Calculated properties

LDA run on SiSe2 (C2/c) finished: theoretical widest DOS gap near the Fermi level E_F = 1.298 eV, theoretical HOMO-LUMO gap = 1.298 eV; vs observed: SiSe2 (phase not stated): band gap 2.4 eV
WC run on δ-HfN finished: density of electronic states g(E) within roughly 0.2 eV on either side of the Fermi level = 0.291 states/eV per atom, mean magnitude of the group velocity on the Fermi surface = 11.35 10⁵ m/s
PBEsol run on YSc3InN5 (Imm2) (remark: doubtful) finished: ε_∞ (isotropic average) = 10.55, isotropically averaged refractive index n(λ → ∞) = 3.248
revTPSS run on 9R-ZnS (11-20), 7.5 Å thick layer finished: IP = 6.12 eV; vs observed: ZnS (phase not stated): ionisation energy 7.5 eV
revPBE+D3(BJ) run on β-Ge3N4 (P63/m) finished: theoretical band-gap energy = 2.09 eV
r2SCAN+D3(BJ) run on anatase IrO2 (110), 6.8 Å thick layer finished: surface formation energy = 2.02 J m⁻²
rVV10 run on WTiMo2Te8 (Cm) finished: lattice parameter along the a axis = 7.299 Å, lattice constant b = 28.08 Å, cell length c = 3.631 Å
PBE+D3(BJ) run on TiSnSSe3 (P3m1) finished: lattice parameter along the a axis = 3.652 Å, cell length c = 11.74 Å
HSE06 run on In3PAs2 (11-20) (P3m1), 8.5 Å thick layer finished: conduction band minimum below the vacuum level = 3.74 eV
r²SCAN run on MgH2O2, freestanding sheet finished: IP = 4.76 eV
HSEsol run on GaVTe4 (P2/m) finished: maximum site-projected spin moment = 1.863 μB
MS2 run on CoRuPt2Ni4Si8 (Cm) finished: density of electronic states g(E) within roughly 0.4 eV on either side of the Fermi level = 0.317 states/eV per atom
PBE run on ScAgGe (10-10) (P-62m), 3.9 Å thick layer finished: density of electronic states g(E) within roughly 0.2 eV on either side of the Fermi level = 1.018 states/eV per atom
PBE run on HfTaAlC (P-3m1), neutral C vacancy (next to 6 Hf), 32-atom cell finished: density of electronic states g(E) within roughly 0.4 eV on either side of the Fermi level = 0.403 states/eV per atom
rev-vdW-DF2 run on SnSe2, freestanding sheet finished: IP = 6.32 eV
rev-vdW-DF2 run on ScInN2 (R3m) finished: theoretical band-gap energy = 1.30 eV
PBEsol run on zinc-blende GaSb (110) (F-43m), 8.6 Å thick layer finished: surface formation energy = 0.56 J m⁻²
PBE run on SnSiO4 (110) (C2221), 5.1 Å thick layer (remark: doubtful: it includes the strain energy of another functional's geometry) finished: surface formation energy = 0.43 J m⁻²
r²SCAN run on pseudobrookite-type Ti3O5 (001), 5.0 Å thick layer finished: theoretical minimum direct band gap = 1.280 eV; vs observed: bulk Ti3O5 (C2/m): band gap 0.3 eV (single crystal, 295 K, onset of optical conductivity from polarized reflectivity)
r²SCAN run on HgMnO3 (Pm-3m) finished: maximum site-projected spin moment = 2.421 μB
r2SCAN+rVV10 run on Ti2ReB2 (P4/mbm) finished: density of electronic states g(E) within roughly 0.4 eV on either side of the Fermi level = 0.273 states/eV per atom
PBE run on tetragonal SrTiO3 (100), 8.3 Å thick layer finished: conduction band minimum below the vacuum level = 3.67 eV; vs observed: SrTiO3 (perovskite, Pm-3m): electron affinity 4.1 eV (single crystal)
PBEsol run on Rb4SrMgZn2F12 (I4/mmm) finished: volume = 15.2 A^3/atom
PBE+D3(BJ) run on Hg2ZnSeTe2 (Imm2), (100) surface, 4.4 Å film (remark: doubtful: it includes the strain energy of another functional's geometry) finished: surface formation energy = 0.29 J m⁻²